First-principles data

When Ti2VB6 (titanium vanadium boride) [P6/mmm] is calculated with r²SCAN, the bulk modulus is 272 GPa.
We ran r²SCAN on KPtSb (potassium platinum antimonide) [P63/mmc] and found that its bulk modulus is 43 GPa.
We ran r²SCAN on Ca3SbN [Pm-3m] and found that its bulk modulus is 63 GPa.
We ran r²SCAN+rVV10 on Ge3O4F4 [Pm] and found that its bulk modulus is 49 GPa.
When the Rb-Au-Pb compound Rb2Au6Pb [P-3m1] is calculated with r²SCAN, the bulk modulus is 52 GPa.
When KZnAs (potassium zinc arsenide) [P-6m2] is calculated with r²SCAN+rVV10, the bulk modulus is 38 GPa.
When Al3CrO6 (aluminum chromium oxide) [R3] is calculated with GGA-PBE, the bulk modulus is 225 GPa.
When NaY(CO3)2 [R-3] is calculated with r²SCAN, the bulk modulus is 53 GPa.
We ran r²SCAN+rVV10 on La2O2Se [P-3m1] and found that its bulk modulus is 101 GPa.
We ran r²SCAN on dolomite-type MgCd(CO3)2 [R-3] and found that its bulk modulus is 112 GPa.
When ScFe4P2 [P42/mnm] (no spin) is calculated with r²SCAN, the bulk modulus is 234 GPa.
When TlNO3 [Pnma] is calculated with r²SCAN+rVV10, the bulk modulus is 24 GPa.
When BaAgZnSb2 [P4/nmm] is calculated with r²SCAN, the bulk modulus is 43 GPa.
When CsOsF6 (cesium osmium fluoride) [F-43m] is calculated with r²SCAN, the bulk modulus is 6 GPa.
We ran r²SCAN on OsSbAs [P2/m] and found that its bulk modulus is 154 GPa.
When TlSbO4 [Cmmm] is calculated with r²SCAN+rVV10, the bulk modulus is 157 GPa.
When the Zr-Tc-Co compound Zr2TcCo [Fm-3m] is calculated with r²SCAN, the bulk modulus is 157 GPa.
When the Ti-Cu-In compound Ti2Cu2In [P4/mbm] is calculated with r²SCAN, the bulk modulus is 128 GPa.
We ran r²SCAN on TaWB2 (tantalum tungsten boride) [P63/mmc] and found that its bulk modulus is 256 GPa. Measurements on Ta0.5W0.5B (alloy, Cmcm) find a bulk modulus of 337 GPa (radial X-ray diffraction in a diamond-anvil cell).
We ran r²SCAN on perovskite LaLuO3 and found that its bulk modulus is 155 GPa.
When Na3SbS4 [I-42m] is calculated with r²SCAN+rVV10, the bulk modulus is 25 GPa.
We ran r²SCAN on Li2ZnWO5 (lithium zinc tungsten oxide) [P4/nmm] and found that its bulk modulus is 87 GPa.
We ran r²SCAN on the Ti-Mo-In compound Ti2MoIn [Fm-3m] and found that its bulk modulus is 151 GPa.
When LiNb3Br4 [P-1] is calculated with r²SCAN, the bulk modulus is 34 GPa.
We ran r²SCAN on TaPdSi [Pnma] and found that its bulk modulus is 220 GPa.
We ran r²SCAN+rVV10 on Ag2TiSe3 (silver titanium selenide) [Cmc21] and found that its bulk modulus is 36 GPa.
When Li2PbF6 (lithium lead fluoride) [R-3] is calculated with r²SCAN+rVV10, the bulk modulus is 30 GPa.
When PrSiB3 [Pmmm] (non-spin-polarized) is calculated with GGA-PBE, the bulk modulus is 136 GPa.
We ran r²SCAN on LiAl(CO3)2 [P-31c] and found that its bulk modulus is 85 GPa.
We ran r²SCAN on Ca3VN3 (calcium vanadium nitride) [Cmcm] and found that its bulk modulus is 94 GPa.
When CeB4C2 [I4/mmm] is calculated with GGA-PBE, the bulk modulus is 232 GPa.
We ran r²SCAN on Ti3NTe [Cmcm] and found that its bulk modulus is 132 GPa.